Computed values

crystal & space group & method & volume per atom [Å³/atom] & expt. \\
\hline
RhPb & P-62m & DFT (r2SCAN) & 21.0 & RhPb (P6/mmm): volume 20.61 Å³/atom (diffraction) \\